DFT results

crystal & symmetry & system & experiment & method & remark & result \\
\hline
Cd2SeTe & R3m & on the lattice of Hg2SeTe & - & Stillinger-Weber (force field) & - & shear modulus (VRH average) 24.27 GPa; E_Hill 62.12 GPa; stiffness matrix element C11 81.25 GPa; stiffness matrix element C12 31.00 GPa; stiffness matrix element C13 28.31 GPa; stiffness matrix element C33 85.49 GPa \\
Zr₂Rh₄AlSb & R3̄m, No. 166 & - & - & GGA-PBEsol & - & mean atomic volume 16.2 Å³/atom \\
GeTaCSn & P3m1, No. 156 & - & - & GGA-PBE & - & DOS near E_F (about ±0.2 eV) 0.642 states/eV per atom \\
ordered Cd₀.₅Zn₀.₅Se & R3m, No. 160 & - & - & LDA & - & unit-cell parameter a 4.089 angstrom; lattice parameter c 20.25 angstrom; mass density 5.706 g cm⁻³; ⟨d_NN⟩ 2.464 angstrom; smallest first-neighbour distance of cadmium 2.572 angstrom; longest Cd bond length in the first coordination shell 2.597 angstrom \\
Ba₂TiSnO₆ & Fm3̄m, No. 225 & - & - & GGA-PBEsol & - & theoretical bandgap 2.87 eV \\
Sc₂Ge₂Te₅ & P3̄m1, No. 164 & - & - & LDA (VWN) & - & theoretical bandgap 0.63 eV \\
ordered Ga₀.₅In₀.₅P & P3m1, No. 156 & - & - & LDA & - & lowest q = 0 optical phonon frequency ν_opt (minus sign if imaginary) 45.64 cm⁻¹ \\
TaNb₂N₃ & P3̄m1, No. 164 & - & - & LDA (VWN) & - & DOS near E_F (about ±0.2 eV) 0.457 states/eV per atom \\
gamma-P3N5 & Imm2 & at 6 GPa & P3N5 (Imm2) at ambient pressure: volume = 9.25 Å³/atom (diffraction) & GGA-PBEsol & - & mean atomic volume 8.9 Å³/atom \\
gray selenium (Se) & - & -3.6% (0001) biaxial strain, out-of-plane dimension fixed & - & MACE-MPA-0+D3(BJ) (machine-learned potential) & doubtful: it relaxed to a cell whose proportions differ from the given one's by over 8% & lowest q = 0 optical phonon frequency ν_opt (minus sign if imaginary) 92.52 cm⁻¹ \\
Na3As-type K₃Sb & - & - & volume = 42.02 Å³/atom (diffraction) & LDA & - & mean atomic volume 39.2 Å³/atom \\
NiCo2S4 & Fd-3m & +1.5% biaxial strain in the (001) plane & - & GGA-PBEsol & - & DOS near E_F (about ±0.4 eV) 0.542 states/eV per atom; strain energy 4.585 meV per atom; average in-plane stress (σ_xx + σ_yy)/2 (tensile > 0) 3.506 GPa \\
ZrHfO4 & P-4m2 & on the lattice of ZrTiO4 & - & GGA-PBE & - & ⟨d_NN⟩ 2.052 angstrom; ⟨d⟩ from the Hf site to its 4 NNs 2.052 angstrom \\
Co₃NiCu₂ & Cm, No. 8 & +1% strain applied along the [010] axis & - & GGA-PBE & - & total magnetic moment per atom 0.92 Bohr magnetons per atom \\
LiNa₂CuSe₂ & P6̄m2, No. 187 & biaxial ε_∥ = -0.5%, (0001) plane & - & r²SCAN & - & strain energy 0.393 meV per atom; average in-plane stress (σ_xx + σ_yy)/2 (tensile > 0) -0.639 GPa \\
Ti3Co3Ge2Si & P-6 & - & - & GGA-PBEsol & - & DOS near E_F (about ±0.2 eV) 0.770 states/eV per atom \\
CdBe₃SSe₃ & R3m, No. 160 & - & - & WC & - & m_h* (harmonic average over directions) 0.460 m_0 \\
Mo2SSe2Te & Cm & +2.4% uniaxial strain along [001] & - & r2SCAN+D3(BJ) & - & m_h* (harmonic average over directions) 0.961 m_0; strain energy 5.895 meV per atom; uniaxial normal stress (compression negative) 3.810 GPa \\
alpha-Ge₃N₄ & - & - & - & PET-OMat-S (machine-learned potential) & - & mean atomic volume 12.8 Å³/atom \\
Ag5FBr4 & I4/mmm & at 3 GPa & - & PET-MAD-S 1.6 (machine-learned potential) & - & mean atomic volume 22.3 Å³/atom \\
SnCdS2 & Cm & on the lattice of SnZnS2 & - & PBE+D3(BJ) & doubtful & total (electronic + ionic) dielectric constant 18.8 \\
Fe2PBr & R-3m & - & - & r²SCAN & doubtful & DOS near E_F (about ±0.2 eV) 0.380 states/eV per atom; spin polarization ratio near the Fermi energy -13.35 % \\
AgS & F4̄3m, No. 216 & - & - & PBE+D3(BJ) & - & incompressibility 67 GPa \\
Ni2Cu3Al & Pm & +2.4% biaxial strain in the (001) plane & - & EAM (force field) & - & strain energy 7.481 meV per atom; average in-plane stress (σ_xx + σ_yy)/2 (tensile > 0) 3.748 GPa \\